Simulation summary

At the SevenNet-l3i5 (machine-learned potential) level, Sr2HfZrO6 in P4/mcc ((001) plane strained biaxially by +1.5%) shows a mean atomic volume of 14.5 Å³/atom.

At the rev-vdW-DF2 level, SbB3N4 in Pmm2 shows a mean atomic volume of 13.3 Å³/atom.

At the PBE level, PtNiSi2 in Pmc2_1 shows a mean atomic volume of 13.8 Å³/atom.

According to PET-OMAD-S (machine-learned potential), InPO4 in Pnma has a mean atomic volume of 12.5 Å³/atom. In experiments on InPO4 (Cmcm), the volume is 11.75 Å³/atom (diffraction).

At the MACE-MPA-0 (machine-learned potential) level, TaP in P-6m2 shows a mean atomic volume of 15.4 Å³/atom.

According to PBEsol, Fe3Pt2 in P4/mmm (without spin polarization) has a mean atomic volume of 12.0 Å³/atom.

According to RPBE, LaPd2Si2 in I4/mmm has a mean atomic volume of 19.0 Å³/atom.

According to PBEsol, B2 KBr has a mean atomic volume of 30.4 Å³/atom. Experiment gives KBr (Fm-3m) a volume of 35.94 Å³/atom (diffraction).

According to PBE+D3(BJ), Ga4TeSe3 in P3m1 (uniaxial [11-20] strain of +2.4%) has a mean atomic volume of 26.3 Å³/atom.

According to PBEsol, Pb2BiNbO6 in I4/m has a mean atomic volume of 14.8 Å³/atom.

At the PBE+D3 level, BC2N in Pmm2 shows a mean atomic volume of 5.9 Å³/atom.

According to LDA, 3C-SiC in F-43m has a mean atomic volume of 10.1 Å³/atom. Measurements on it find a volume of 10.35 Å³/atom (diffraction).

According to vdW-DF2, LiInO2 in P4/mmm (at 15 GPa) has a mean atomic volume of 10.3 Å³/atom.

At the PET-OMat-S (machine-learned potential) level, Ni4SiGe3 in Cm (uniaxial [100] strain of -0.8%) shows a mean atomic volume of 13.3 Å³/atom.

According to PBEsol, Sn2SSe in R-3m has a mean atomic volume of 25.0 Å³/atom.

At the r²SCAN level, NbW in Cmmm (+0.75% uniaxial strain along [010]) shows a mean atomic volume of 16.8 Å³/atom.

According to r²SCAN, rock-salt AgBr has a mean atomic volume of 24.2 Å³/atom. As measured, it has a volume of 24.04 Å³/atom (diffraction).

At the PBE level, InAlPSb in Pmm2 shows a mean atomic volume of 28.0 Å³/atom.

At the PBE level, GaAlSb2 in R3m ((0001) plane strained biaxially by +1%) shows a mean atomic volume of 30.6 Å³/atom.

According to SevenNet-l3i5 (machine-learned potential), Cu2ZnSnO4 in P-3m1 (at 2 GPa) has a mean atomic volume of 13.4 Å³/atom.

According to PBEsol, W2Ta3 in Fmmm (uniaxial [100] strain of -2%) has a mean atomic volume of 16.7 Å³/atom.

According to SevenNet-0 (machine-learned potential), CuNbO3 in C2/m has a mean atomic volume of 15.6 Å³/atom.

At the AM05 level, Ca3CdF8 in Cmmm shows a mean atomic volume of 13.5 Å³/atom.

According to PBEsol, CdZnO2 in R3m (uniaxial [0001] strain of +3%) has a mean atomic volume of 13.9 Å³/atom.